DFT results

formula, space group, system, theory, remark, computed band gap [eV], expt.
ordered Sn0.5Ge0.5Te, "R3m, #160", -, HSE06@PBE, doubtful, 0.7, -
h-ScN, -, -, GW (G₀W₀@PBE), -, 1.4, ScN (Fm-3m): band gap = 0.9 eV
Br1 Cr1 S1, -, "free-standing 2D crystal, -2.4% uniaxial strain in its plane, at right angles to a shortest lattice vector", PBE+U, -, 1.1, -
ordered SnS1.25Se0.75, "P3m1, #156", "-4.5% biaxial strain in the (0001) plane, other dimensions held", r2SCAN+rVV10, doubtful: the gap is so narrow that the bands may be crossed or inverted, 0.1, "unstrained SnS1.25Se0.75 (alloy, P-3m1): optical gap = 1.71 eV (300 K, piezoreflectance)"
I1 Mg1 P1 Zn1, -, free-standing 2D crystal, HSE06@PBE, -, 1.8, -
S7 Se1 Sn3 V1, "P3m1, #156", +2% biaxial strain in the (0001) plane, rev-vdW-DF2, -, 0.0, -
Co2 Ni1 Si6, "I4/mmm, #139", +2% biaxial strain in the (100) plane, r²SCAN, -, 0.0, -
Bi1 Na6 P1, "P-6m2, #187", +2.25% biaxial strain in the (0001) plane, PBEsol, -, 0.0, -